Computed values

rev-vdW-DF2 predicts that ZrTi3O8 in P-4m2 has an electron effective mass of 0.65 electron masses.
DFT (PBEsol) gives Fe3Co4Pt in Cmmm (+1.2% uniaxial strain along [001]) a lattice constant a of 5.988 Å, a lattice constant b of 7.901 Å, a lattice constant c of 3.934 Å, a density of 10.68 g/cm³, a mean distance to the nearest neighbour of 2.436 Å and a shortest distance from Pt to its first shell of neighbours of 2.478 Å.
PET-OMAD-S (machine-learned potential) predicts that SnHgSeTe in R3m (remark: without LO-TO splitting) has a highest zone-center phonon of 127 cm⁻¹.
SevenNet-0 (machine-learned potential) predicts that Hf5TaN6 in Amm2 has a shear modulus (Hill average) of 110.9 GPa, a Young's modulus (Hill average) of 296.1 GPa, a Poisson's ratio (Hill average) of 0.335, a longitudinal speed of sound in a polycrystal of 5.668 km/s, a transverse speed of sound in a polycrystal of 2.826 km/s and an elastic Debye temperature of 417.9 K.
WC gives L12 PtNi3 in Pm-3m a magnetic moment of 0.60 μB per atom. Experimentally, it has a saturation moment per atom of 0.38 μB (Cu3Au type (L1_2), ordered, annealed, ordered; extrapolated to 0 K).
HSE06 hybrid DFT predicts that a two-dimensional crystal of InSbSe3 (on the lattice of BiSbSe3) (remark: doubtful) has an electron affinity of 4.62 eV.
PET-OMAD-S+D3(BJ) (machine-learned potential) gives In3Al4P3As4 in R3m a shear modulus (Hill average) of 32.44 GPa, a Young's modulus (Hill average) of 84.44 GPa, an elastic constant C11 of 120.3 GPa, an elastic constant C12 of 49.33 GPa, an elastic constant C13 of 41.38 GPa and an elastic constant C33 of 133.5 GPa.
DFT-LDA gives WMoSe2Te2 in Pm a density of states within about 0.4 eV of the Fermi level of 0.309 states/eV per atom.
DFT (PBE) gives AuMnAs in P4/nmm (on the lattice of CuMnAs) a largest spin moment on one atom of 3.090 μB.
DFT (PBEsol) gives BeO in P42/mnm a lowest optical phonon at the zone centre (negative if imaginary) of 181.3 cm⁻¹ and a mean electronic relative permittivity of 3.045. Experimentally, BeO (P63mc) has an electronic permittivity of 2.93 (infrared Lorentz oscillator parameter).
DFT (PBEsol) predicts that SiPbN2F2 in Cmmm (at 5 GPa) (remark: doubtful) has a density of states within about 0.2 eV of the Fermi level of 0.117 states/eV per atom.
PET-OMat-S (machine-learned potential) predicts that GeSi4C5 in R3m has a volume of 10.8 Å³ per atom.
PBE0@PBE gives Al3InO6 in Pc a calculated smallest direct gap of 6.060 eV.
LDA+SOC gives zinc-blende InP in F-43m (+2% biaxial strain in the (001) plane) a calculated band gap of 0.00 eV. When unstrained InP (cubic (-43m), F-43m) is measured, the band gap is 1.35 eV.
WC gives Li4Ti2SiGeO10 in P-4m2 a hole mass (harmonic mean over directions) of 1.513 m_e.
DFT (PBEsol) gives Sc2GaAlO6 in Cm a volume of 10.9 Å³ per atom.
DFT (PBEsol) gives AuSn3 in Pm-3m a volume of 23.9 Å³ per atom.
MACE-MPA-0 (machine-learned potential) predicts that Hf2CoRu3Si4 in C222 (remark: without LO-TO splitting) has a highest zone-center phonon of 478 cm⁻¹.
DFT (PBEsol) gives Pb2Ti2P3F3 in Pmmm (-1.5% biaxial strain in the (001) plane) a longest distance from Pb to its first shell of neighbours of 3.112 Å and a strain normal to the (001) plane of 1.015 %.
HSE06@PBE predicts that Hf3ZrO8 in Amm2 (+1% uniaxial strain along [001]) has a calculated band gap of 6.46 eV.
SevenNet-0 (machine-learned potential) gives Sr3ZrIrO7 in I4mm a formation energy of -2.47 eV per atom.
r2SCAN meta-GGA predicts that rock-salt potassium bromide in Fm-3m has a calculated band gap of 5.10 eV. As measured, KBr (Fm-3m) has a band gap of 7.5 eV (rock-salt, approximate).
rev-vdW-DF2 predicts that a sheet of GeSb2S4 (+2.4% uniaxial strain in its plane, at right angles to a shortest lattice vector) (remark: doubtful) has a work function of 5.32 eV.
SevenNet-0 (machine-learned potential) gives Sr2TiZrO6 in P4/mmm a formation energy of -3.18 eV per atom.
DFT (PBE) gives rutile tungsten(IV) oxide a volume of 11.3 Å³ per atom. Experiment gives WO2 (P21/c) a volume of 11.09 Å³/atom (diffraction).
DFT-LDA gives Hf2ZrSSe5 in P3m1 (+1.6% biaxial strain in the (0001) plane) a volume of 23.6 Å³ per atom.
PET-MAD-S 1.6 (machine-learned potential) predicts that KNi2Se2 in I4/mmm (+2% biaxial strain in the (001) plane) has a lowest optical phonon at the zone centre (negative if imaginary) of -51.47 cm⁻¹.
DFT (PBEsol) predicts that MnFe2Ni3 in Pmmm (-1.5% biaxial strain in the (100) plane) has a density of states within about 0.2 eV of the Fermi level of 1.081 states/eV per atom, a spin polarisation near the Fermi level of 28.86 %, a largest spin moment on one atom of 2.362 μB, an energy relative to the unstrained cell of 7.130 meV/atom and a mean in-plane stress, positive in tension of -7.163 GPa.
PBE0@PBE gives cubic double perovskite barium magnesium tungstate (-4.5% uniaxial strain along [001], other dimensions held) a calculated band gap of 5.20 eV.
rigid-ion Morse (force field) predicts that Mn2NiO3 in P-3m1 has a bulk modulus of 146 GPa.
r2SCAN meta-GGA predicts that MgZnSn4O10 in Amm2 (-1% biaxial strain in the (001) plane) has a longest distance from Zn to its first shell of neighbours of 2.307 Å and a strain normal to the (001) plane of 0.768 %.
r2SCAN meta-GGA predicts that CdGeSe2 in P4mm (remark: doubtful: it includes the strain energy of another functional's geometry) has a formation energy of -0.08 eV per atom.